PBEsol+D3(BJ) run on gold fluoride AuF in I4/mmm, tetragonal finished: computed band gap = 0.00 eV
HSEsol run on zinc tin oxide ZnSnO3 in P2/c, monoclinic, (001) plane strained biaxially by -3%, remaining dimensions unchanged finished: computed band gap = 0.89 eV [lab value: unstrained ZnSnO3 (R-3): optical gap 3.7 eV (at an unstated temperature, by optical absorption)]
DFT (r2SCAN) run on WSSe in R3m, rhombohedral finished: computed band gap = 0.94 eV [lab value: WSSe (R3m): optical gap 1.84 eV (film, 1 layer, photoluminescence band centre)]
GLLB-SC run on W2Se3Te in P-6m2, hexagonal, P3m1-type order, 15% pairs of dissimilar atoms finished: computed band gap = 0.90 eV
DFT (PBEsol) run on indium gallium aluminum selenide InGa2AlSe6 in R3, rhombohedral, biaxially strained by +2.4% in the (0001) plane finished: computed band gap = 0.00 eV
HSE06@PBE run on cubic PbF2, biaxially strained by -3% in the (111) plane finished: computed band gap = 5.61 eV [lab value: unstrained PbF2 (CaF2 type, Fm-3m): band gap 5.0 eV (approximate)]
DFT-LDA run on lithium calcium zirconium oxide Li2CaZrO4 in P-3m1, trigonal finished: computed band gap = 0.29 eV
HSE06@PBE run on Ga3AlP3As in Cm, +0.8% biaxial strain in the (001) plane finished: computed band gap = 2.09 eV
RPBE run on gallium yttrium nitride GaY2N3 in P3m1, trigonal finished: computed band gap = 0.86 eV
PW91+SOC run on Sn2CGe in P-4m2, tetragonal, external pressure of 1.5 GPa finished: computed band gap = 0.00 eV
HSEsol run on MnSe in P63/mmc finished: computed band gap = 1.51 eV [lab value: MnSe (NaCl type, Fm-3m): band gap 2.5 eV]
MS2 run on lead hafnium titanium oxide Pb2HfTiO6 in Imm2, orthorhombic finished: computed band gap = 2.59 eV